In the lab, bulk GeS0.5Se0.5 (alloy, Pnma) shows a band gap of 1.38 eV (polarised absorption and photoreflectance).
Q: What does rev-vdW-DF2 give for a 2D slab of ordered GeS0.5Se0.5 (Pmc2_1, No. 26) (2 layers)?
A: The computed bandgap is 1.1 eV.

Task: estimate the LDA result for a (100) slab of PtPdGeSi (Pmn2_1, No. 31) (7.2 Å film).
Answer: work function Φ 4.9 eV

Task: estimate the PBE+D3(BJ) result for a 2D slab of YCBr (C2/m, No. 12) (1 layer).
Answer: formation energy -1.2 eV per atom

Q: What does MS2 give for PbSiGe2 (P-4m2)?
A: The electronic density of states near the Fermi level (within about 0.4 eV) is 0.090 states/eV per atom and the ΔH_mix relative to SiGe (F-43m) and PbGe (F-43m) is 86.75 meV atom⁻¹.